Computed values

Calculations on InSe [R3m] with HSE03 yield a theoretical electronic band gap of 0.9 eV. Measurements on InSe (R3m) find a band gap of 1.22 eV (modulated reflectance at room temperature).
Calculations on the (110) face of zincblende boron phosphide [#216] (8.0 Å film) with PBE yield a mean nearest-neighbour (NN) spacing of 1.929 Å, a separation of the film's two opposite outermost atomic planes of 6.719 Å and a minimum distance between any two atoms of 1.899 Å.
With PBEsol, we obtain for the (110) face of B1 lead sulfide (10.4 Å film) (remark: doubtful) a work function φ of 4.3 eV. In experiments on PbS (Fm-3m), the work function is 4.8 eV.
Calculations on the point defect S_N in molybdenum mononitride [#194] (1 in 16) with r2SCAN yield a density of states within about 0.4 eV of the Fermi energy of 0.423 states/eV per atom.
With PBE, we obtain for Si substituting for P in GaAlNP [Pmm2] (1 in 8) a unit-cell parameter a of 3.431 Å, a unit-cell parameter b of 3.597 Å, a c lattice constant of 5.060 Å, an average bond length at the dopant site (4 nearest neighbors) of 2.376 Å and a change in cell volume per atom of 0.668 %.
With LDA, we obtain for SrMgO4 [#14] an electron effective mass m* of 1.20 m_0.
Calculations on MnVP2 [#31] with MACE-MPA-0 (machine-learned potential) yield a lowest zone-center optical phonon frequency (negative if imaginary) of 115.1 cm-1.
With PBE0, we obtain for the point defect Ga_Sc⁰ in Sc2InGaO6 [#164] (30-atom cell) a theoretical largest energy gap near the Fermi level of 4.462 eV and a theoretical E_gap (HOMO-LUMO) of 4.462 eV.
Calculations on the (110) face of thortveitite-type indium germanate (5.2 Å film) with PBEsol yield a CBM depth below vacuum of 5.7 eV.
With WC, we obtain for TaNbN2 [#164] a theoretical electronic band gap of 0.0 eV.
With MACE-MPA-0 (machine-learned potential), we obtain for a neutral Ta vacancy in TaFeSb [I-4m2] (under -0.5% of biaxial strain in the (001) plane (on the ordered crystal's own axes), 24-atom cell, from the pure elements) a defect formation enthalpy ΔHf of 1.7 eV.
Calculations on the (010) face of monoclinic hafnium oxide (5.2 Å film) with PBEsol (remark: doubtful: the cell's symmetry or starting geometry may have kept it from a lower structure) yield an ionization potential (IP) of 3.9 eV.
With PBEsol, we obtain for the point defect Ge_Sb in antimony [#12] (under +0.75% of biaxial strain in the (11-20) plane, 3.12% Ge) a unit-cell parameter a of 7.527 Å, a unit-cell parameter b of 4.268 Å, a c lattice constant of 4.474 Å, an average bond length at the dopant site (6 nearest neighbors) of 3.009 Å and a change in cell volume per atom of -1.062 %.
With PBE, we obtain for the (010) face of NaMnH4 [#65] (13.5 Å film) a density of states within about 0.2 eV of the Fermi energy of 0.215 states/eV per atom, a near-EF spin polarization of -71.46 % and a largest local magnetic moment (spin contribution) of 2.896 μ_B.
With r2SCAN, we obtain for Sn substituting for Al in La3AlC [Pm-3m] (1 in 8) a density of states within about 0.4 eV of the Fermi energy of 0.599 states/eV per atom.
With PBEsol, we obtain for YNbPd [#107] a lowest zone-center optical phonon frequency (negative if imaginary) of 111.9 cm-1.
With r2SCAN, we obtain for Mg2CdZnSO3 [Pm] a directional harmonic mean hole mass ⟨1/mh*⟩⁻¹ of 0.603 m_0.
With PBEsol, we obtain for InAu2Bi [#187] a density of states within about 0.4 eV of the Fermi energy of 0.363 states/eV per atom, a VRH shear modulus G of 17.88 GPa, an E_VRH of 50.26 GPa, a stiffness matrix element C11 of 102.7 GPa, a stiffness matrix element C12 of 85.83 GPa and a stiffness matrix element C13 of 67.71 GPa.
Calculations on the (11-20) face of CaHfNP [#160] (3.5 Å film) with PET-OMat-S (machine-learned potential) yield a specific surface energy of 0.7 J/m^2.
Calculations on alpha-quartz SiO2 [P3221] with GW (G₀W₀@PBE) yield a theoretical electronic band gap of 8.8 eV. Measurements on SiO2 (P3221) find a band gap of 9.0 eV (quartz, approximate).
With PBEsol, we obtain for a 2D form of NbSTe a unit-cell parameter a of 3.473 Å, a mean nearest-neighbour (NN) spacing of 2.564 Å, an out-of-plane distance between the outermost atoms of 3.354 Å and a Te–neighbour distance averaged over the 3 closest atoms of 2.799 Å.
With PET-OMat-S (machine-learned potential), we obtain for In5Al2GaTe8 [#5] (remark: doubtful: the cell and its end members may not have kept one structure) an alloy formation enthalpy from the C2 parent compounds In5Ga3Te8 and In5Al3Te8 of -37.44 meV/atom.
Calculations on the (11-20) surface of SiSn [P3m1] (6.4 Å film, hydrogen-capped) with HSE06@PBE yield an ionization potential (IP) of 5.1 eV.
Calculations on SrPbRu2O6 [#121] with PBEsol yield a theoretical electronic band gap of 0.0 eV.
With PBE+D3(BJ), we obtain for the (11-20) face of SnPbGe2 [#156] (8.9 Å film) an ionization potential (IP) of 4.4 eV.
Calculations on ZnCd3S4 [P-43m] with Stillinger-Weber (force field) yield an alloy formation enthalpy from the F-43m parent compounds CdS and ZnS of 16.88 meV/atom.
Calculations on the (110) face of Heusler VMn2Al [#225] (8.2 Å film) with LDA (remark: doubtful) yield a density of states within about 0.2 eV of the Fermi energy of 0.972 states/eV per atom, a near-EF spin polarization of -36.97 % and a largest local magnetic moment (spin contribution) of 2.531 μ_B.
Calculations on RbKSn2O3 [R-3m] with PBEsol yield a theoretical density of 4.419 g/cm3, a mean nearest-neighbour (NN) spacing of 2.327 Å, a unit-cell parameter a of 6.095 Å, a c lattice constant of 14.37 Å, a K–neighbour distance averaged over the 6 closest atoms of 2.971 Å and a Rb–neighbour distance averaged over the 6 closest atoms of 3.048 Å.
With PBE, we obtain for AlInSb2 [#115] a volume per atom of 33 Å3/atom.
With PBE, we obtain for BaSrHf2O6 [Cmcm] (remark: doubtful) a directional harmonic mean hole mass ⟨1/mh*⟩⁻¹ of 2.013 m_0.
Calculations on half-Heusler LiCdAs with rev-vdW-DF2 yield a volume per atom of 21 Å3/atom.
With HSE06@PBE, we obtain for the (100) surface of MgO [P42/mnm] (13.9 Å film) an ionization potential (IP) of 6.8 eV. Experiment gives MgO (rock-salt, Fm-3m) an ionisation energy of 6.7 eV ((100) face).